According to optB86b-vdW, PdIn in Pm-3m has a formation energy per atom of -0.5 eV atom⁻¹. In experiments on it, the formation enthalpy is -122.8 kJ/mol (powder, 320 K, liquid-tin solution calorimetry).

According to HSEsol, tetragonal Na2Ti2Sb2O in #139 has a formation energy per atom of -1.2 eV atom⁻¹.